Crystal  Space group  Method  Calculated band gap [eV]  measured
Ni<sub>3</sub>Bi<sub>2</sub>S<sub>2</sub>  C2/m, #12  r²SCAN+rVV10  0.00  band gap = 0 eV (a metal, no gap)